Simulation summary

At the PBE level, ZnPtCa2 (Amm2) (+1.6% uniaxial strain along [010]) shows an atomic volume of 25.0 Å3/atom.

According to PET-OMat-S (machine-learned potential), B2 titanium nickelide has an atomic volume of 13.6 Å3/atom. In experiments on TiNi (P21/m), the volume is 13.73 Å³/atom (diffraction).

According to PET-MAD-S 1.6 (machine-learned potential), Cs2NaInI6 (P4/mmm) (at 1.5 GPa) has an atomic volume of 40.8 Å3/atom.

At the PET-OMat-S (machine-learned potential) level, MgHgS2 (P4/mmm) shows an atomic volume of 20.0 Å3/atom.

At the PET-OMAD-S+D3(BJ) (machine-learned potential) level, MoW2Si6 (C222) (+1% biaxial strain in the (001) plane) shows an atomic volume of 13.0 Å3/atom.

At the PBE+D3(BJ) level, InGaS2 (P-6m2) (+2.25% biaxial strain in the (0001) plane) shows an atomic volume of 24.6 Å3/atom.

At the PET-MAD-S 1.6+D3(BJ) (machine-learned potential) level, ordered GaP0.75As0.25 (Pm) shows an atomic volume of 20.5 Å3/atom.

According to PBE, marcasite ferrous disulfide (Pnnm) (+1% biaxial strain in the (001) plane) has an atomic volume of 13.8 Å3/atom. As measured, unstrained FeS2 (Pnnm) has a volume of 13.61 Å³/atom (diffraction).

At the PBE level, NbTaLi2O6 (R3) (+1.5% biaxial strain in the (0001) plane) shows an atomic volume of 11.1 Å3/atom.

At the PBE+D3(BJ) level, Sb2Se2Te (R-3m) (+2% biaxial strain in the (0001) plane) shows an atomic volume of 28.3 Å3/atom. As measured, unstrained Sb2Se2Te (R3m) has a volume of 28.79 Å³/atom (diffraction).

At the PET-OMat-S (machine-learned potential) level, InGaAl2O6 (Cm) (+1% uniaxial strain along [001]) (remark: doubtful: it relaxed to a cell whose proportions differ from the given one's by over 8%) shows an atomic volume of 11.0 Å3/atom.

According to PBE, Hg3W (I4/mmm) has an atomic volume of 20.3 Å3/atom.